Calculated properties

compound  symmetry  system  observed  functional  remark  result
Li2PbNAs  P4/mmm  -  -  PBE  -  length of lattice vector a 4.166 angstrom; lattice constant c 4.733 angstrom; density 6.267 g/cm³; avg. NN distance r_NN 2.312 angstrom
Al5PAs4  I-4m2  -  -  AM05  -  theoretical minimum direct band gap 1.553 eV
EuCo₂Ga₃  Cmcm  -  -  PBE+U  -  net magnetic moment μ 1.2 Bohr magnetons per atom
InSbSe3  R3m  at 2 GPa  -  PBEsol  -  volume per atom 24 Å³/atom
SrPb3  Pm-3m  -  -  PBE  -  ΔH_f -0.4 eV atom⁻¹
In₂Ga₂SSe₃  P3m1  under biaxial strain of +4.5% in the (0001) plane  -  PET-OMat-S+D3(BJ) (machine-learned potential)  -  volume per atom 28 Å³/atom
anatase TiO2  I41/amd  -2% biaxial strain in the (110) plane  unstrained TiO2 (anatase, I41/amd): a = 3.782, c = 9.502 Å, density = 3.9 g/cm³  PBEsol  -  length of lattice vector a 3.778 angstrom; lattice constant c 9.372 angstrom; density 3.970 g/cm³; avg. NN distance r_NN 1.926 angstrom; smallest first-neighbour distance of titanium 1.926 angstrom; maximum first-shell Ti–neighbour separation r_max 1.969 angstrom
CaCu5-type LaNi5  P6/mmm  at 8 GPa  -  vdW-DF  -  density of states within about 0.2 eV of the Fermi energy 1.186 states/eV per atom
VMo₄  Fmmm  -  -  PBEsol  -  theoretical band-gap energy 0.0 eV
sodium metaniobate (NaNbO₃)  R3m  under biaxial strain of +1.6% in the (0001) plane  unstrained NaNbO3 (Pbcm): smallest direct gap = 4.45 eV (295 K, spectroscopic ellipsometry)  GW (G0W0 from PBEsol)  -  theoretical minimum direct band gap 5.008 eV
scandium sesquioxide (Sc₂O₃)  Ia-3  fixed In₂O₃ cell  -  LDA  -  hole effective mass (harmonic mean over directions) 1.452 m_0
zinc-blende tantalum(IV) carbide  -  -  TaC (Fm-3m): volume = 11.04 Å³/atom (diffraction)  SCAN  -  volume per atom 14 Å³/atom
Pb₂SnTiO₆  R3m  -  -  HSEsol  -  theoretical minimum direct band gap 4.287 eV
GaZrTaO6  P42nm  at 7.5 GPa  -  HSE06@PBE  -  theoretical band-gap energy 4.4 eV
TiTaWMo  Cmm2  (010) in-plane biaxial strain of +1.6%, no out-of-plane cell relaxation  -  revTPSS  -  density of states within about 0.2 eV of the Fermi energy 1.081 states/eV per atom
3R-moly disulfide  -  (0001) in-plane biaxial strain of +1%, no out-of-plane cell relaxation  unstrained MoS2 (2H, P63/mmc): hole mass = 0.8 m_e (in the basal plane, 20 K, ARPES)  non-SCC DFTB+LJ (tight binding)  -  hole effective mass (harmonic mean over directions) 0.619 m_0
WMoO₆  P4mm  -  -  PBEsol  -  length of lattice vector a 5.304 angstrom; lattice constant c 3.963 angstrom; density 5.596 g/cm³; avg. NN distance r_NN 1.817 angstrom; maximum first-shell O–neighbour separation r_max 1.900 angstrom
Fe₂CoPdNi₄  Pmmm  -  -  SevenNet-0 (machine-learned potential)  -  VRH shear modulus G 47.53 GPa; VRH Young's modulus 129.8 GPa; ν_H 0.366; speed of sound (longitudinal, polycrystalline) 4.979 km/s; S-wave velocity of the polycrystalline material 2.288 km/s; Debye characteristic temperature from elastic data 338.1 K
hafnium(IV) telluride (HfTe₂)  -  atomically thin sheet  -  r2SCAN  -  wavenumber of the lowest-lying optical phonon at the Brillouin zone centre (negative if imaginary) 87.62 cm^-1
CdZn₄S₄Se  R3m  +4.5% shear deformation between [1-100] and [0001]  -  PBEsol  -  electron band mass 0.11 m_0
LuVHg  Fmm2  -  -  MACE-MPA-0 (machine-learned potential)  -  ΔH_f 0.1 eV atom⁻¹
trizirconium tetranitride (Zr₃N₄)  I-43d  -  -  PBEsol  without LO-TO splitting  highest optical phonon frequency at Γ 764 cm^-1
tungsten(VI) dioxydibromide (WO₂Br₂)  Pmma  uniaxially strained by +1% along [100]  -  rev-vdW-DF2  -  maximum first-shell O–neighbour separation r_max 1.913 angstrom; ⟨ε_⊥⟩ -0.195 %
TiNbCo₄Al₂  P-4m2  under biaxial strain of -1% in the (001) plane  -  PBE  -  E(ε) − E(0) 2.387 meV/atom; average in-plane stress (tensile positive) -2.837 GPa